At the PBEsol level, rutile GeO$_{2}$ shows a volume per atom of 9.4 A^3/atom. Experiment gives it a volume of 9.22 Å³/atom (diffraction).
At the PBEsol level, hcp Li (-3% uniaxial deformation along [0001]) shows a ρ$_{ab}$ (phonon-limited, 300 K) of 10.31 μΩ-cm, a phonon resistivity ρ$_{ph}$ parallel to c at T = 300 K of 9.268 μΩ-cm, an electron-phonon coupling strength λ of 0.357 and an electronic mean free path at T = 300 K of 10.52 nm. When unstrained Li (Im-3m) is measured, the resistivity is 9.26 μΩ cm (given as conductivity) and the resistivity is 8.55 μΩ cm (DC). When unstrained Li (phase not stated) is measured, the electron–phonon coupling constant is 0.45 (point-contact (transport-like) lambda, free-electron model, point-contact spectroscopy).
According to PBEsol, LiI (Cmcm, no. 63) has a volume per atom of 29.5 A^3/atom. When LiI (Fm-3m) is measured, the volume is 27.00 Å³/atom (diffraction).
At the HSEsol level, NaNCO (R3m, no. 160) (+2.4% (0001) biaxial strain, out-of-plane dimension fixed) shows a calculated lowest direct bandgap of 6.015 eV.
According to MACE-MPA-0 (machine-learned potential), BaGaSnH (P3m1, no. 156) (lattice fixed to that of SrGaSnH) (remark: without LO-TO splitting) has a top zone-centre optical mode of 1144 cm⁻¹.
According to PBEsol, hexagonal InN (-1% uniaxial deformation along [0001]) has an a-axis length of 3.551 Å, a unit cell dimension c of 5.664 Å, a crystal density of 6.919 g/cm³, a mean nearest-neighbor separation of 2.157 Å, a d$_{min}$(In–first shell) of 2.157 Å and a maximum first-shell bond length around indium of 2.162 Å. In the lab, unstrained InN (wurtzite, P63mc) shows a = 3.545, c = 5.703 Å (298 K) and a density of 6810 kg/m³ (300 K).
At the PET-OMAD-S (machine-learned potential) level, calcite CaCO$_{3}$ (R$\bar{3}$c, no. 167) (-1.5% uniaxial deformation along [0001]) shows a lattice thermal conductivity at 300 K, averaged over x, y and z of 3.103 W/(m·K), a κ$_{L}$ (⊥ c, 300 K) of 3.007 W/(m·K), a κ$_{L}$ along the c axis at 300 K of 3.295 W/(m·K) and an isotropic average of the lattice thermal conductivity tensor at 300 K in the absence of isotopic disorder of 3.116 W/(m·K). Experimentally, unstrained CaCO3 (calcite, R-3c) has a thermal conductivity of 3.4 W/(m K), a thermal conductivity of 0.0429 W/(cm K) (single crystal, in the basal plane, 273.2 K) and a thermal conductivity of 5.4 W/(m K) (along c, 300 K).
According to PET-OMat-S (machine-learned potential), rock-salt ScSe (Fm-3m) has a volume per atom of 20.6 A^3/atom. Experiment gives it a volume of 20.09 Å³/atom (diffraction).
According to PBEsol, ordered AlP$_{0.5}$As$_{0.5}$ (P3m1, no. 156) (+3.6% (0001) biaxial strain) has a perpendicular strain ε$_{⊥}$ along the (0001) normal of -1.710 %.
According to PBE, 2H-ZnS (wurtzite-type initial configuration) has a volume per atom of 20.2 A^3/atom. Measurements on it find a volume of 19.81 Å³/atom (diffraction).
According to LDA, ordered AlP$_{0.5}$Sb$_{0.5}$ (P$\bar{4}$m2, no. 115) (+0.75% uniaxial deformation along [001]) has a calculated lowest direct bandgap of 0.530 eV.
At the LDA level, Ti$_{2}$NbCN$_{2}$ (I4mm, no. 107) (lattice fixed to that of Hf$_{2}$NbCN$_{2}$) shows a N(E) within ~0.2 eV of E$_{F}$ of 0.383 states/eV per atom.
According to PBEsol, C15 TaV$_{2}$ has a volume per atom of 14.6 A^3/atom. Experiment gives it a volume of 15.29 Å³/atom (diffraction).
At the PBEsol level, C54 TiSi$_{2}$ (Fddd, no. 70) (-2% (001) biaxial strain) shows a N(E) within ~0.2 eV of E$_{F}$ of 0.362 states/eV per atom, a ħω_p (directional average) of 5.224 eV, a product of resistivity and electron mean free path, averaged over directions of 11.83 10⁻¹⁶ Ω m², an E(ε) − E(0) of 13.21 meV atom⁻¹ and an avg. in-plane stress (+ = tension) of -7.968 GPa. When unstrained TiSi2 (Fddd) is measured, the plasma energy is 4.2 eV (optical).
At the LDA level, ferroelectric NaNO$_{2}$ (+1% (010) biaxial strain) shows a calculated lowest direct bandgap of 2.492 eV. Measurements on unstrained NaNO2 (Imm2) find an optical gap of 3.22 eV (77 K, optical absorption onset).
At the PET-OMAD-S (machine-learned potential) level, α′-Ag$_{3}$In (Pm$\bar{3}$m, no. 221) (at a pressure of 2.5 GPa) shows an aggregate compressional wave velocity V$_{P}$ of 3.567 km s⁻¹, a transverse wave speed c$_{T}$ in a polycrystalline solid of 1.497 km s⁻¹ and a Debye characteristic temperature from elastic data of 195.0 K.
At the r2SCAN level, CaF2-type CoSi$_{2}$ shows a volume per atom of 12.5 A^3/atom. When CoSi2 (Fm-3m) is measured, the volume is 12.87 Å³/atom (diffraction).
According to PBEsol, HfC (Fm$\bar{3}$m, no. 225) (lattice fixed to that of NbC) has a calculated E$_{g}$ of 0.00 eV.
At the PBEsol level, ZrSiC$_{2}$ (R3m, no. 160) (+1.5% uniaxial deformation along [0001]) shows a directional harmonic mean hole mass ⟨1/m$_{h}$*⟩⁻¹ of 0.758 mₑ, an elastic stiffness c11 of 286.4 GPa, an elastic stiffness c12 of 89.95 GPa, an elastic stiffness c13 of 85.32 GPa and an elastic stiffness c33 of 350.0 GPa.
According to PBEsol, delafossite AgInO$_{2}$ has an elastic stiffness c33 of 320.8 GPa, an elastic stiffness c44 of 11.10 GPa and a VRH Poisson's ratio of 0.384.
At the optB88-vdW level, fcc Ir (Fm$\bar{3}$m, no. 225) shows a volume per atom of 14.5 A^3/atom. Experiment gives Ir (Fm-3m) a volume of 14.15 Å³/atom (diffraction).
According to PBEsol, CaNi2Si2 (I4/mmm) has a crystal density of 4.754 g/cm³, a mean nearest-neighbor separation of 2.438 Å, an a-axis length of 3.948 Å, a unit cell dimension c of 9.577 Å and an average nearest-neighbor distance at the 18-coordinate Ca site of 3.131 Å. Measurements on it find a = 3.987, c = 9.672 Å (diffraction).
At the PBEsol level, ScC$_{2}$ (P6/mmm, no. 191) (lattice fixed to that of ScB$_{2}$) shows an in-plane ρλ product of 4.814 10⁻¹⁶ Ω m² and a c-axis resistivity–mean free path product of 9.190 10⁻¹⁶ Ω m².
At the PBEsol level, ScAlGaN$_{3}$ (P3m1, no. 156) shows a ΔH$_{f}$ of -1.17 eV per atom.